{"formula": "TiWB2", "sg": "Amm2, No. 38", "xc": "DFT-PBEsol", "intrinsic (phonon-limited) resistivity along the easy transport direction at room temperature [μΩ·cm]": 10.13, "ρ_max/ρ_min over crystal directions": 1.55, "electron-phonon resistivity at 77 K in the Ziman approximation [μΩ·cm]": 0.90, "temperature coefficient of the phonon-limited resistivity at room temperature [% per K]": 0.459, "Drude scattering time τ at room temperature [fs]": 29.0, "plasma frequency (PBEsol) [eV]": 3.81}
{"formula": "CdIn4As4Se", "sg": "R3m", "xc": "DFT-HSE06", "calculated direct band gap [eV]": 0.37, "calculated E_g^SOC [eV]": 0.24}
{"formula": "Y4CN", "sg": "Imma, No. 74", "xc": "DFT-r2SCAN", "modulus of elasticity in shear [GPa]": 46, "Young's modulus [GPa]": 115}
{"formula": "ordered Mg0.75Cd0.25Se(310) surface", "sg": "P-43m, No. 215", "xc": "r²SCAN+rVV10", "remark": "perhaps lowered by a distortion", "specific surface energy [J m-2]": 0.77}
{"formula": "ScAg3(010) surface", "sg": "Pmmn, No. 59", "xc": "DFT-r2SCAN", "E_vac − E_F [eV]": 4.10}
{"formula": "ZnAs2", "sg": "P21/c, No. 14", "xc": "DFT-r2SCAN", "formation enthalpy [eV atom⁻¹]": -0.22, "measured": "formation enthalpy -73.61 kJ/mol (emf of a molten-salt cell)"}
{"formula": "SrCa5O6", "sg": "C2/m, No. 12", "xc": "r²SCAN+rVV10", "average volume per atom [Å3/atom]": 14.2}
{"formula": "ordered Mg0.5Cd0.5Te", "sg": "P-4m2, No. 115", "xc": "r²SCAN+rVV10 with independent particles and HSE06's gap, where absorption reaches 1 per μm", "photon energy at which the absorption coefficient reaches 1 μm⁻¹ [eV]": 2.40}
{"formula": "Li2ZnSiS4", "sg": "Pc, No. 7", "xc": "DFT-r2SCAN", "average volume per atom [Å3/atom]": 19.4}
{"formula": "RhSnS", "sg": "P21/c, No. 14", "xc": "r²SCAN+rVV10", "κ_L along a at room temperature (BTE, r2SCAN) [W m-1 K-1]": 16.23, "b-axis lattice thermal conductivity at room temperature from the Boltzmann transport equation with r2SCAN [W m-1 K-1]": 15.37, "lattice contribution to the c-axis thermal conductivity at room temperature from Boltzmann transport theory at the r2SCAN level [W m-1 K-1]": 16.01, "phonon mean-free-path at a normalised accumulated thermal conductivity of 0.5 at room temperature (Peierls–Boltzmann equation, r²SCAN) [nm]": 141.3, "isotopically pure average lattice thermal conductivity at room temperature (r2SCAN, BTE) [W m-1 K-1]": 16.10, "proportion of heat-carrying phonon scattering due to four-phonon interactions in an r2SCAN BTE calculation at room temperature [%]": 2.5}
{"formula": "LaCu2Sb2(110) surface", "sg": "P4/nmm, No. 129", "xc": "r²SCAN+rVV10", "specific surface energy [J m-2]": 0.83}
{"formula": "Y6C2O2N", "sg": "C2/m, No. 12", "xc": "DFT-HSE06", "cutoff MFP giving half of the total lattice thermal conductivity at room temperature by the BTE with the HSE06 hybrid functional [nm]": 48.8, "relative contribution of four-phonon processes to the scattering of heat-carrying modes at room temperature, from the Boltzmann transport equation with HSE06 [%]": 5.6}
{"formula": "α-PbO2-type SnO2", "sg": "Pbcn", "xc": "r²SCAN+rVV10", "modulus of elasticity in shear [GPa]": 91.4, "Young's modulus [GPa]": 239, "measured": "SnO2 (P42/mnm): Young's modulus 236 GPa (298 K); SnO2 (rutile, P42/mnm): shear modulus 101.8 GPa"}
{"formula": "Bi-II(010) surface", "xc": "r²SCAN+rVV10", "remark": "perhaps lowered by a distortion", "specific surface energy [J m-2]": 0.43, "measured": "Bi (phase not stated): mean surface energy 0.55 J/m² (523 K, approximate value)"}
{"formula": "AgMg2GaS4", "sg": "I-42m, No. 121", "xc": "r²SCANh", "average volume per atom [Å3/atom]": 22.1}
{"formula": "Ba2ZnWO6", "sg": "Fm-3m", "xc": "r²SCAN0", "net magnetic moment μ [Bohr magnetons per atom]": 0.00}
{"formula": "Sr2Mg2Cd15(11-20) surface", "sg": "R-3m, No. 166", "xc": "DFT-r2SCAN", "specific surface energy [J m-2]": 0.69}
{"formula": "TaVGeC", "sg": "P-3m1, No. 164", "xc": "Ziman's formula (on r²SCAN's electron-phonon coupling, with PBEsol's spin-orbit correction)", "r2SCAN phonon-limited temperature coefficient of resistivity α at room temperature with any correction for spin-orbit coupling [% per K]": 0.421}
{"formula": "AgGaTeS", "sg": "Cc, No. 9", "xc": "r²SCANh", "remark": "without LO-TO splitting", "highest Γ-point phonon frequency [cm^-1]": 336}
{"formula": "Cs2SiSe3", "sg": "C2/m", "xc": "Boltzmann equation in r²SCAN+rVV10", "fractional contribution of intermode tunnelling to κ_ph at room temperature from the phonon Boltzmann equation in r2SCAN [%]": 24.74, "r2SCAN Boltzmann-transport lattice thermal conductivity anisotropy (highest/lowest direction) at room temperature": 2.20, "worst-direction phonon thermal conductivity k_ph at room temperature (Boltzmann transport, r2SCAN) [W m-1 K-1]": 0.30, "mean relative phonon linewidth at room temperature (BTE, r2SCAN) [%]": 6.30, "isotropic average of the lattice thermal conductivity tensor at room temperature (Boltzmann transport, r2SCAN meta-GGA) [W m-1 K-1]": 0.46}
{"formula": "LiSn4S8", "sg": "R-3m, No. 166", "xc": "r²SCAN+rVV10", "unscreened plasma frequency along a [eV]": 2.62, "intraband plasma frequency for b-axis polarisation [eV]": 2.62, "c-axis plasma energy ħω_p [eV]": 1.27, "largest principal plasma frequency [eV]": 2.62}
{"formula": "Ta2Be3Zn(11-20) surface", "sg": "R-3m, No. 166", "xc": "r²SCAN+rVV10", "E_vac − E_F [eV]": 4.79}
{"formula": "CuBSeS", "sg": "Cc, No. 9", "case": "temperature: 300, mass of: Se, mass: 32.1", "xc": "Boltzmann equation in r²SCAN, with Se's mass set to 32.1", "orientation-averaged phonon thermal conductivity at room temperature from the Boltzmann transport equation using r²SCAN and a modified mass for one element [W m-1 K-1]": 9.13, "largest principal value of the r2SCAN BTE lattice thermal conductivity tensor at room temperature with the mass of one element artificially altered [W m-1 K-1]": 10.05, "lowest directional κ_L at room temperature (r2SCAN, phonon BTE, mass of one element altered) [W m-1 K-1]": 8.56, "κ_L,max/κ_L,min at room temperature (r²SCAN, BTE, mass of one element modified)": 1.17, "orientationally averaged lattice thermal conductivity κ_l at room temperature with monoisotopic elements and mass substitution on one species (Peierls–Boltzmann equation, r2SCAN) [W m-1 K-1]": 9.28, "mean relative phonon linewidth at room temperature (BTE, r2SCAN, one element's mass changed) [%]": 1.84}
{"formula": "CaY2Ge4O12", "sg": "Cmme", "xc": "MPB, on r²SCAN with the gap of HSE06", "shortest anomalous-dispersion wavelength λ_min of a waveguide [nm]": 608}